First-principles data

crystal  space group  lab value  functional  heat of formation [eV atom⁻¹]
K8Li8Cd3S11  R3m, no. 160  -  r2SCAN+rVV10  -1.30
Ba2SrWO6  R-3  -  HSEsol  -2.87
zabuyelite (lithium carbonate)  C2/c, no. 15  formation enthalpy -1215.9 kJ/mol (298 K)  HSE06  -1.97
Ba(N3)Cl  P21/m, no. 11  -  HSE06  -0.92
SrCuSi2O6  P-1, no. 2  -  r2SCAN+rVV10  -2.68
sodium orthothioborate (Na3BS3)  Cc, no. 9  -  PBE  -0.94
SrGeOTeSe  P212121, no. 19  -  HSE06+D3  -1.51
Cs2NaYCl6  Fm-3m  formation enthalpy -2400 kJ/mol (ideal cryolite (elpasolite), cubic, single crystal, 298 K, solution calorimetry with thermochemical cycle)  PBE0  -2.33